According to HSE06+D3(BJ), Mo2V2STe7 (space group P3m1, No. 156) (+0.5% uniaxial strain along [0001]) has a maximum local spin moment of 1.411 μB.

At the GGA-PBEsol level, CsAgRuCl6 (space group P312, No. 149) shows a maximum local spin moment of 1.200 μB.

At the LDA level, NaCrS2 (space group P-3m1) (on the lattice of NaRhS2) shows a maximum local spin moment of 3.002 μB. Experimentally, unstrained NaCrS2 (O3-type layered, rhombohedral, R-3m) has an ordered moment of 3 μB (for Cr, quoted experimental value).

At the HSE level, CuMoF6 (space group R-3, No. 148) (remark: doubtful) shows a maximum local spin moment of 1.631 μB.

At the LDA level, Sc4CoCu3 (space group P4/mmm, No. 123) (-3.6% biaxial strain in the (001) plane, other dimensions held) (remark: doubtful) shows a maximum local spin moment of 0.000 μB and a strain energy of 33.71 meV atom⁻¹.

At the LDA level, TiV2MoO6 (space group R3) shows a maximum local spin moment of 1.386 μB.

At the PBEsol+U+SOC level, NaMn3O6 (space group C2/m, No. 12) shows a maximum local spin moment of 3.427 μB and a largest orbital moment magnitude on any atom of 0.015 μB.

At the r²SCAN level, Mn2HfMoO8 (space group Cmmm, No. 65) shows a maximum local spin moment of 3.431 μB.

According to PBEsol+SOC, Tl2MnSnTe4 (space group I-42m) (-2% biaxial strain in the (001) plane) has a maximum local spin moment of 4.168 μB and a largest orbital moment magnitude on any atom of 0.037 μB.

According to DD-r2SCANH, CaMnTeSO8 (space group P3m1, No. 156) has a maximum local spin moment of 4.630 μB.

According to HSE06+D3(BJ), VMo3S7Se (space group P3m1, No. 156) (on the lattice of TaMo3S7Se) has a maximum local spin moment of 1.059 μB.

According to HSE, NiCu3O6 (space group Cmmm, No. 65) has a maximum local spin moment of 1.092 μB.

According to rVV10, C8H28F6N2O4V2 (space group P-1, No. 2) (at 2 GPa) has a maximum local spin moment of 0.747 μB.

According to HSE, MnHg3Se4 (space group P-43m, No. 215) has a maximum local spin moment of 4.440 μB.

According to PBEsol+SOC, CuC4N6 (space group P42/mnm, No. 136) has a maximum local spin moment of 0.636 μB and a largest orbital moment magnitude on any atom of 0.032 μB. In the lab, CuC4N6 (Pnnm) shows an ordered moment of 1.05 μB (powder, for Cu).

According to PBEsol+SOC, CaMn2O5 (space group Pmmn) has a maximum local spin moment of 2.514 μB and a largest orbital moment magnitude on any atom of 0.025 μB.